{"compound": "Co3CuAl4", "space_group": "Im-3m", "system": "(211) surface", "method": "r2SCAN", "vacuum work function [eV]": 4.57}
{"compound": "Ta2Nb5B4C4", "space_group": "Immm", "method": "r2SCAN", "bulk modulus K [GPa]": 300}
{"compound": "Zn18Ga3Al20As19S20(0 1 0) surface", "space_group": "Cm", "method": "r2SCAN", "remark": "may be polar", "surface energy σ [J/m2]": 0.65}
{"compound": "gadolinium tantalum rhenium oxide (Gd8Ta7ReO32)", "space_group": "C2", "method": "r2SCAN", "volume per atom [A^3/atom]": 12.6}
{"compound": "B2 HfPd", "method": "r2SCAN", "formation energy per atom [eV atom⁻¹]": -0.60, "observed": "HfPd (Cmcm): formation enthalpy = -134.8 kJ/mol (high-temperature mixing calorimetry at 1400 K)"}
{"compound": "V2W3O12", "space_group": "Cmm2", "method": "r2SCAN", "calculated bandgap energy [eV]": 0.00}
{"compound": "Ca8Ti7H4O20", "space_group": "P1", "method": "r²SCAN+U", "formation energy per atom [eV atom⁻¹]": -2.98}
{"compound": "Nb2PdS6", "space_group": "C2/m", "method": "r²SCAN+rVV10", "volume per atom [A^3/atom]": 20.1}
{"compound": "strontium aluminum oxide (SrAl2O4)", "space_group": "C2", "method": "DD-RSH-CAM with spin-orbit coupling", "offset of the lowest direct gap above the band gap calculated with DD-RSH-CAM [eV]": 0.15}
{"compound": "CaHf2ZrN4", "space_group": "R-3m", "method": "r2SCAN", "density [g/cm^3]": 9.14, "formation energy with respect to competing phases [meV atom⁻¹]": 12, "atomisation energy per atom [eV atom⁻¹]": 6.84, "N(EF) [per eV per atom]": 0.20}
{"compound": "OsSbAs", "space_group": "Pmn21", "method": "r²SCAN+rVV10", "bulk modulus K [GPa]": 163}
{"compound": "rubidium praseodymium fluoride (RbPrF4)", "space_group": "Pnma", "system": "ion: F, by: vacancy, directions: 1", "method": "r²SCAN+rVV10 (on a learned potential's structures, which DFT didn't relax again where its forces were small, with any size correction from that potential's own relaxations)", "F vacancy migration barrier along the lowest-energy path [eV]": 0.34}
{"compound": "B5CN4(1 0 3) surface", "space_group": "Pmma", "method": "PBEsol", "vacuum work function [eV]": 4.48}
{"compound": "yttrium aluminum titanium oxide (Y3Al3Ti2O12)", "space_group": "Ia-3d", "method": "r2SCAN", "remark": "the magnetic order is undecided", "largest local moment [Bohr magnetons]": 0.70, "magnetization [T]": 0.10, "energy of the lowest non-ferromagnetic order relative to the ferromagnetic state [meV per magnetic atom]": 0.0}
{"compound": "KNa2Cu2AgAs2", "space_group": "C2/m", "method": "r2SCAN", "density [g/cm^3]": 4.51, "formation energy with respect to competing phases [meV atom⁻¹]": -7, "atomisation energy per atom [eV atom⁻¹]": 2.84}
{"compound": "lithium tantalum oxide (LiTaO3)", "space_group": "Pnna", "method": "r2SCAN", "net magnetization [μ_B/atom]": 0.00}
{"compound": "strontium lead selenide (Sr3PbSe4)", "space_group": "Cmcm", "method": "DD-r²SCANH with spin-orbit coupling", "smallest vertical gap relative to the band gap Eg, both from DD-r2SCANH [eV]": 0.00}
{"compound": "Os2GaAl3", "space_group": "Amm2", "system": "(001) surface", "method": "r2SCAN", "remark": "may be polar", "surface energy σ [J/m2]": 2.06}
{"compound": "lithium niobate-type MgTiO3", "method": "r2SCAN", "volume per atom [A^3/atom]": 10.2, "observed": "MgTiO3 (R-3): volume = 10.25 Å³/atom (diffraction)"}
{"compound": "magnesium nickel indium nitride (MgNi21In6N7)", "space_group": "R-3", "system": "(11-20) face, spin-restricted", "method": "r2SCAN", "surface energy σ [J/m2]": 1.62}
{"compound": "hafnium zirconium carbide (Hf2Zr2C3)", "space_group": "C2/m", "method": "r2SCAN", "net magnetization [μ_B/atom]": 0.00}
{"compound": "mercury cadmium telluride (HgCdTe2)", "space_group": "I-42d", "system": "temperature: 300", "method": "r²SCAN+rVV10", "κL along c at room temperature (r2SCAN-BTE) [W m⁻¹ K⁻¹]": 0.66}
{"compound": "nickel aluminum silicide (Ni8Al2Si)", "space_group": "Cmmm", "method": "r2SCAN", "formation energy per atom [eV atom⁻¹]": -0.45}
{"compound": "willemite-type Zn2GeO4", "method": "HSE06", "calculated direct gap Eg^dir [eV]": 4.06, "observed": "band gap = 4.68 eV"}